1. In$_2$Cs$_3$I$_5$ (space group #12): BLYP hole conductivity effective mass (directional harmonic mean) 2.286 m₀
2. MoV$_2$O$_8$ (space group #35): DFT (r2SCAN) lattice constant a 3.641 Å, unit cell dimension b 19.15 Å, cell parameter along the c axis 4.145 Å, density ρ 3.745 g/cc, average distance from each atom to its closest neighbor 1.719 Å, minimum distance from Mo to its nearest neighbors 1.691 Å [measured: a = 3.62, b = 19.4, c = 4.13 Å (diffraction, on the paper's own axes)]
3. Ta$_2$K$_3$PO$_9$ (space group #164): DFT (r2SCAN) E$_{form}$ -2.54 eV atom⁻¹
4. Cu2AlBSe4 (space group I-4): DFT-PBEsol (remark: without LO-TO splitting) highest optical phonon frequency at Γ 548 cm^-1
5. InB$_3$Sb$_2$As$_2$ (space group #38), (001)-plane biaxial strain: -1.5%: DFT-PBEsol volume per atom 18.6 Å³/atom
6. Y2MnRe3Al4C2 (space group Fmmm), on the lattice of Y2MnFe3Al4C2: vdW-DF-cx near-Fermi-level density of states (DOS, window half-width ≈ 0.4 eV) 0.519 states/eV per atom, spin polarization around the Fermi energy -2.37 %, highest spin magnetic moment among all atomic sites 1.065 μB
7. Zn$_2$Au$_3$Ta (space group #123), lattice fixed to that of TaCu$_3$Zn$_2$: DFT-PBEsol ρλ along the c-axis 17.36 10⁻¹⁶ Ω m²
8. IrLi$_3$O$_4$ (space group #65): HISS (remark: not the ground state) volume per atom 8.9 Å³/atom
9. chalcopyrite AlAgSe$_2$: hybrid DFT (HSE06) calculated lowest direct bandgap 2.326 eV [measured: band gap 2.55 eV (chalcopyrite)]
10. Pb3CdSe2Te2 (space group R3m): PBEsol+SOC (remark: doubtful: it includes the strain energy of another functional's geometry) E$_{form}$ -0.22 eV atom⁻¹
11. In$_4$Se$_3$S$_3$ (space group #8): optPBE-vdW E$_{form}$ -0.58 eV atom⁻¹
12. LaPt3Al2 (space group P6/mmm): rMS-RPBEl volume per atom 18.1 Å³/atom